{"compound": "tetragonal Sr5Mn5O13", "space_group": "P4/m, no. 83", "experiment": "volume 12.29 Å³/atom (293 K, diffraction)", "method": "r2SCAN+U", "average volume per atom [A^3/atom]": 12.3}
{"compound": "rhombohedral Ga7Te10", "space_group": "R32, no. 155", "experiment": "volume 31.10 Å³/atom (diffraction)", "method": "r2SCAN+rVV10", "average volume per atom [A^3/atom]": 31.4}
{"compound": "tetragonal SrTe2", "space_group": "I4/mcm, no. 140", "system": "(101)-oriented surface", "method": "r2SCAN meta-GGA", "surface energy γ [J m⁻²]": 0.43}
{"compound": "trigonal YAl2Ge2", "space_group": "P-3m1, no. 164", "system": "(0001)-oriented surface", "method": "r2SCAN meta-GGA", "work function [eV]": 4.13}
{"compound": "cubic zinc gallate", "space_group": "Fd-3m, no. 227", "system": "temperature: 300", "experiment": "thermal conductivity 22.1 W/(m K) (spinel, single crystal, 298 K)", "method": "Boltzmann equation in PET-MAD, on a structure that the potential relaxed and DFT didn't", "mean LTC at 300 K (phonon Boltzmann equation, machine-learned force field) [W/mK]": 21.10, "largest eigenvalue of the κl tensor at 300 K (MLIP + BTE) [W/mK]": 21.10, "lattice thermal conductivity along the least conductive direction at 300 K (BTE, machine-learned potential) [W/mK]": 21.10, "κL anisotropy (max/min) at 300 K from the phonon BTE with an ML potential": 1.00, "average isotopically pure lattice thermal conductivity at 300 K (BTE, machine-learning potential) [W/mK]": 21.46, "MLIP-predicted mean relative line width of the phonon modes at 300 K from the Peierls-Boltzmann equation [%]": 1.60}
{"compound": "cubic CdIn5S8", "space_group": "F-43m, no. 216", "method": "r2SCAN meta-GGA", "ρ [g/cc]": 4.73, "energy relative to competing phases [meV/atom]": 38, "E_coh [eV atom⁻¹]": 3.37, "D(EF) [per eV per atom]": 0.21}
{"compound": "CdI2-type germanium diiodide", "space_group": "P-3m1, no. 164", "system": "(01-12)-oriented surface", "method": "r2SCAN+rVV10", "surface energy γ [J m⁻²]": 0.20}
{"compound": "tetradymite-type Bi2Te2Se", "experiment": "density 7.5 g/cm³ (kawazulite)", "method": "r2SCAN+rVV10", "ρ [g/cc]": 7.56, "energy relative to competing phases [meV/atom]": -12, "E_coh [eV atom⁻¹]": 2.91}
{"compound": "monoclinic Al2Si2O7", "space_group": "C2/c, no. 15", "method": "a learned potential, quasi-harmonic to first order, on a structure that the potential relaxed and DFT didn't", "MLIP-predicted CLTE at T = 300 K, averaged over the three axes [ppm/°C]": 2.0, "average linear CTE (300–1000 K, MLIP) [ppm/°C]": 3.5, "MLIP-predicted mode-averaged Gruneisen parameter at T = 300 K": 0.35, "thermal pressure coefficient at 300 K from a machine-learning potential [MPa/K]": 0.82}
{"compound": "tetragonal SrTh2Te5", "space_group": "I4/mcm, no. 140", "method": "r2SCAN+rVV10", "ρ [g/cc]": 7.47, "energy relative to competing phases [meV/atom]": 35, "E_coh [eV atom⁻¹]": 4.94}
{"compound": "C40 titanium disilicide", "system": "(22-43)-oriented surface", "method": "r2SCAN meta-GGA", "surface energy γ [J m⁻²]": 1.85}
{"compound": "full-Heusler Co2FeSi", "system": "(210)-oriented surface", "method": "r2SCAN meta-GGA", "surface energy γ [J m⁻²]": 2.68}
{"compound": "2H-WSe2", "space_group": "P63/mmc", "experiment": "thermal conductivity 40 W/(m K) (in the basal plane, 295 K, time-domain thermoreflectance)", "method": "Boltzmann equation in r2SCAN+D4", "Wigner coherence term as a fraction of the total lattice thermal conductivity at 300 K (r2SCAN, Boltzmann transport) [%]": 0.00, "average κL at 300 K (BTE, r2SCAN) [W/mK]": 38.55, "mean fractional phonon linewidth ⟨Γ/ω⟩ at T = 300 K from vdW-corrected r²SCAN [%]": 0.2, "minimum over directions of the lattice thermal conductivity (LTC) at 300 K using r²SCAN with a dispersion correction [W/mK]": 2.20, "κph anisotropy ratio (max/min, 300 K, r2SCAN-BTE)": 25.75}
{"compound": "monoclinic Sc2Ti2O7", "space_group": "C2/m, no. 12", "system": "(111)-oriented surface", "method": "r2SCAN+U+rVV10", "surface energy γ [J m⁻²]": 1.18}
{"compound": "orthorhombic dicalcium silicide", "space_group": "Pnma, no. 62", "method": "r2SCAN, Reuss's bound at 300 K", "bulk modulus (Reuss bound) at 300 K calculated with r²SCAN [GPa]": 36.7}
{"compound": "LiNbO3-type magnesium metastannate", "method": "r2SCAN meta-GGA", "ρ [g/cc]": 5.70, "energy relative to competing phases [meV/atom]": 6, "E_coh [eV atom⁻¹]": 5.01}
{"compound": "PtSnO4", "space_group": "I41md", "system": "(110) surface", "method": "r2SCAN meta-GGA", "surface energy γ [J m⁻²]": 1.76}
{"compound": "trigonal Lu3P2Se", "space_group": "P-3m1, no. 164", "method": "Eliashberg theory (on r2SCAN's linear response, with PBEsol's spin-orbit correction)", "electronic heat capacity coefficient calculated with r2SCAN, after any correction for spin-orbit interaction [mJ/(mol K²)]": 3.13, "anisotropic Eliashberg Tc with the r2SCAN functional (incl. SOC correction, if any) [K]": 0.0, "λep": 0.18, "r2SCAN superconducting transition temperature from isotropic Eliashberg theory including any spin-orbit correction [K]": 0.0, "product λ⟨ω²⟩ of EPC constant and mean square phonon frequency in r2SCAN, with any SOC correction [meV²]": 87, "logarithmic average phonon frequency ω_log [meV]": 16.8}
{"compound": "rhombohedral Ni4Ga3Ge", "space_group": "R3, no. 146", "method": "r2SCAN meta-GGA", "rms electron velocity at the Fermi level [10⁵ m/s]": 5.78, "plasma energy along the a direction [eV]": 4.09, "ωp (E ∥ b) [eV]": 4.09, "c-axis plasma energy ħω_p [eV]": 4.26}
{"compound": "tetragonal hafnium germanate", "space_group": "I4_1/amd, no. 141", "method": "r2SCAN meta-GGA", "remark": "with a line 66% as strong at 276 cm⁻¹", "frequency of the most intense Raman mode in the 120–400 cm⁻¹ range [1/cm]": 395}
{"compound": "Ba2AuTaO6", "space_group": "P21/m", "method": "HSE06 with spin-orbit coupling where it matters, averaged at 300 K, over all directions", "⟨mh*⟩ (HSE06) [m₀]": 2.00}
{"compound": "rhombohedral Pt3Se4", "space_group": "R-3m, no. 166", "method": "optB86b-vdW", "ρ [g/cc]": 10.65, "energy relative to competing phases [meV/atom]": 11, "D(EF) [per eV per atom]": 0.34}
{"compound": "cubic zinc sulphide", "system": "temperature: 300, grain: 1", "experiment": "thermal conductivity 27 W/(m K) (300 K)", "method": "r2SCAN meta-GGA", "κph ∥ c (300 K, BTE, r2SCAN) [W/mK]": 36.06}
{"compound": "Ca4Al6O13", "space_group": "I-43m", "method": "Boltzmann equation in r2SCAN", "Wigner coherence term as a fraction of the total lattice thermal conductivity at 300 K (r2SCAN, Boltzmann transport) [%]": 7.79, "κph anisotropy ratio (max/min, 300 K, r2SCAN-BTE)": 1.00, "r2SCAN BTE phonon thermal conductivity κph in the direction of poorest heat conduction at 300 K [W/mK]": 6.15, "mean relative phonon linewidth at 300 K (r2SCAN) [%]": 1.5, "Tr(κL)/3 (r2SCAN, T = 300 K) [W/mK]": 6.15}